Computed values

Compound & Space group & Case & Theory & Remark & Result & experiment \\
\hline
Ni₂AuCuSn₄ & #164 & Bi_{Sn} (next to 3 Cu and 3 Ni), 1 in 16 & PET-MAD-S 1.6 (machine-learned potential) & - & substitution energy 0.33 eV & - \\
Sc₂InAl₃N₆ & #25 & Cd_{Al} (site 3 of 3), 1 in 12 & DFT-r2SCAN & - & net spin magnetic moment per cell 1 μB; highest spin magnetic moment among all atomic sites 0.181 μB & - \\
Ca4MgS5 & Immm & - & SevenNet-0 (machine-learned potential) & - & ΔEf -1.98 eV per atom & - \\
Ba3Au4 & Immm & - & DFT-PBEsol & - & incompressibility 40 GPa & - \\
CoNi₃Al₃ & #44 & - & MACE-MPA-0 (machine-learned potential) & - & incompressibility 153 GPa & - \\
(100) Sr₂TeH₂ surface & #139 & 8.2 Å film & r²SCAN+D3(BJ)-ATM+SOC & doubtful: it includes the strain energy of another functional's geometry & surface energy per unit area 0.93 J m⁻² & - \\
(010) Y₇Pt₂Se₂ surface & #44 & 7.5 Å film & DFT-HSE06 & - & work function 3.53 eV & - \\
Sn2S3Se & C2 & Sb substituting for S (site 2 of 2), 1 in 18 & TASK & - & net spin magnetic moment per cell 1 μB; highest spin magnetic moment among all atomic sites 0.402 μB & - \\
V₄AlSe₈ & #216 & - & DFT-r2SCAN & - & ΔEf -0.97 eV per atom & - \\
Zr₃GeSi & #12 & Sn_{Si}, 1 in 6 & DFT-r2SCAN & - & a 10.18 Å; b-axis length 10.21 Å; lattice constant c 3.742 Å; doped-site bond distance d_avg, averaged over the 9 nearest neighbours 2.878 Å; ΔV_atom/V_atom 1.831 % & - \\
H₃OBr & - & Va_{O}⁰ in a sheet, 35-atom cell & r²SCAN+D3(BJ)-ATM & doubtful & electron affinity 1.87 eV & - \\
L12 trinickel silicide & - & - & optB88-vdW & - & density of electronic states g(E) within roughly 0.4 eV on either side of the Fermi level 0.633 states/eV per atom & - \\
copper metagermanate (CuGeO₃) & #12 & - & MACE-MPA-0+D3(BJ) (machine-learned potential) & not the ground state & ΔEf -1.30 eV per atom & - \\
ScAlGe & #129 & Hf_{Sc}, 1 in 8 & MS-B86bl & - & density of electronic states g(E) within roughly 0.4 eV on either side of the Fermi level 0.455 states/eV per atom & - \\
1T-platinum(IV) sulfide & #164 & - & RS-DDH & - & calculated largest eigenvalue gap in the neighborhood of the Fermi level 1.112 eV; calculated ε(lowest unoccupied) − ε(highest occupied) 1.112 eV & band gap = 0.7 eV (powder, quoted from Hulliger) \\
ordered Hf₀.₇₅Ti₀.₂₅N & #12 & - & WC & - & density of electronic states g(E) within roughly 0.4 eV on either side of the Fermi level 0.356 states/eV per atom & - \\
CaZr₂Zn₆ & #191 & Va_{Zn}⁰, 27-atom cell, from the pure elements & SevenNet-l3i5 (machine-learned potential) & doubtful: the cell's symmetry or starting geometry may have kept it from a lower structure & energy of formation 1.28 eV & - \\
(100) Co₂Pd₂Ni₅ surface & #12 & 20.5 Å film & DFT-HSE06 & - & density of electronic states g(E) within roughly 0.2 eV on either side of the Fermi level 0.239 states/eV per atom; DOS spin polarization near EF -21.35 %; highest spin magnetic moment among all atomic sites 2.493 μB & - \\
Al₂B₄N₅As & #146 & Bᵢ⁰, 48-atom cell, from the pure elements & DFT-HSE06 & - & energy of formation 2.60 eV & - \\
CrCo5 & Pm & - & DFT-r2SCAN & doubtful & calculated band gap 0.00 eV & - \\
BaGaAlTe4 & P4/nbm & (100) surface, 4.2 Å film & DFT-HSE06 & - & surface energy per unit area 0.20 J m⁻² & - \\
ZrCo4P2 & P42/mnm & (001) surface, 7.0 Å film & DFT-PBEsol & - & mean nearest-neighbour distance 2.266 Å; slab thickness between the outermost nuclei 5.449 Å; smallest interatomic separation 2.185 Å & - \\
ordered LiIn₀.₅Ga₀.₅Se₂ & #82 & Si_{Ga}, 1 in 5 & DFT-r2SCAN & - & substitution energy 2.24 eV & - \\
MgSc5Se6 & C2/m & neutral Se vacancy (site 2 of 2), 36-atom cell & DFT-PBEsol & - & density of electronic states g(E) within roughly 0.4 eV on either side of the Fermi level 0.556 states/eV per atom & - \\
copper(II) metasilicate (CuSiO₃) & #51 & Mg_{Si}, 1 in 8 & PBEsol+SOC & not the ground state & net spin magnetic moment per cell 5.99 μB; highest spin magnetic moment among all atomic sites 0.598 μB; largest single-atom μ_orb (magnitude) 0.060 μB & - \\
NbCu2 & P63/mmc & - & DFT-r2SCAN & - & density of electronic states g(E) within roughly 0.4 eV on either side of the Fermi level 1.052 states/eV per atom & - \\
(10-11) RaCa₂As₂ surface & #164 & 11.2 Å film & r²SCAN+SOC & doubtful: it includes the strain energy of another functional's geometry & surface energy per unit area 0.47 J m⁻² & - \\
Mo3Co3Al2 & R32 & (10-10) surface, 6.0 Å film & DFT-HSE06 & - & calculated band gap 0.00 eV & - \\
Mg3Pd3Ga2 & Cmcm & - & optB88-vdW & doubtful: it includes the strain energy of another functional's geometry & ΔEf -0.57 eV per atom & - \\
Sc2ZrNiCu2AlGa2 & Amm2 & - & PET-OMat-S (machine-learned potential) & - & shear modulus (VRH average) 48.79 GPa; modulus of elasticity (Hill average) 126.8 GPa; maximum phonon frequency at Γ (simulation cell) 303.7 cm-1; Hill-averaged Poisson ratio 0.299; polycrystalline longitudinal sound velocity 5.314 km s⁻¹; S-wave velocity of the polycrystalline material 2.844 km s⁻¹ & - \\
Ga₃AlBAs₅ & #8 & - & MACE-MPA-0 (machine-learned potential) & - & elastic-constant Debye temperature TD 322.8 K & - \\
(0001) WCuAl surface & #151 & 4.2 Å film & DFT (LDA) & - & work function 4.67 eV & - \\